wurtzite InAs [P63mc] by DFT-PBE → average volume per atom 29.5 Å3/atom [measured: InAs (F-43m): volume = 27.79 Å³/atom (diffraction)]